First-principles data

compound	space group	case	observed	theory	volume [Å³/atom]
stishovite (SiO2)	P42/mnm	-2% uniaxial strain along [100]	unstrained SiO2 (P42/mnm): volume 7.77 Å³/atom (diffraction)	SCAN	7.7
La$_{2}$YO$_{3}$	P-3m1	-	-	PBEsol	15.5
KBiSn$_{2}$O$_{6}$	P4mm	-	-	PBEsol	13.7
Sc$_{2}$PdAg	Fm-3m	-	-	MACE-MPA-0 (machine-learned potential)	19.3
Ti$_{2}$HgBr$_{4}$	C2/m	-	-	BEEF-vdW	32.3
Cd6S3Se2Te	P31m	-	-	PBEsol	27.3
AuMgCu2	P4/mmm	-	-	vdW-DF-cx	14.3
RuCu4	I4/mmm	-	-	r²SCAN+SOC	12.0
LiInSe2	P-4m2	-	-	vdW-DF-C09	26.0
PbCd$_{2}$Hg$_{2}$Se$_{5}$	I-4m2	-	-	r²SCAN	31.1
RuPdSi	F-43m	-	-	r²SCAN+rVV10	14.7
MgInIBrCl	Pmmm	-	-	r²SCAN	30.6
Sn$_{2}$SiC	P3m1	-	-	PBEsol	19.0
Ag$_{2}$GaBS$_{4}$	I-4	-	-	r²SCAN+D3(BJ)	18.5
MoP	P-6m2	+1.6% uniaxial deformation along [1-100]	unstrained MoP (P-6m2): volume 14.35 Å³/atom (diffraction)	HSE06	14.2
BaMgB2O5	C2	-	-	SCAN+rVV10	12.8
Sc$_{4}$As$_{3}$S	Cmmm	(001) plane strained biaxially by -2%	-	PET-MAD-S 1.6 (machine-learned potential)	19.3
zincblende BeSe	F-43m	(001) plane strained biaxially by -1.5%	-	PET-OMat-S (machine-learned potential)	17.0
BeCd$_{2}$ZnTe$_{4}$	R3m	-	-	r²SCAN	30.3
D022 TaNi$_{3}$	-	(100) plane strained biaxially by +1.2%	unstrained TaNi3 (I4/mmm): volume 12.26 Å³/atom (diffraction)	HSE06	12.1
Zn$_{4}$S$_{2}$SeTe	Cm	-	-	PET-OMAD-S (machine-learned potential)	22.1
Na2GeN2	I4/mmm	-	-	PBEsol	16.2
La$_{2}$Cu$_{2}$GeSi	P4mm	-	-	PET-MAD-S 1.6 (machine-learned potential)	21.5
HfNbFe	Imma	-	-	SG4	16.2
BaZn$_{2}$AlSn	Fmm2	-	-	GAM	24.8
chalcopyrite-type ZnSnSb$_{2}$	-	-	-	HSE06	31.7
Ta$_{2}$Al	P6$_{3}$/mmc	-	-	PET-MAD-S 1.6 (machine-learned potential)	17.1
Sr$_{4}$GeTeI$_{2}$	P2/m	+1.5% uniaxial deformation along [100]	-	PBEsol	37.3
CaCdCu$_{4}$O$_{6}$	Pmm2	(100) plane strained biaxially by -1.5%	-	HSE12s	11.7
SnPbSi6	P-42m	-	-	PBEsol	23.7
HfZr$_{5}$N$_{6}$	P4/mmm	-	-	PET-OMat-S (machine-learned potential)	12.1
HgSn$_{2}$ZnTe$_{4}$	C2/m	-	-	r²SCAN	28.7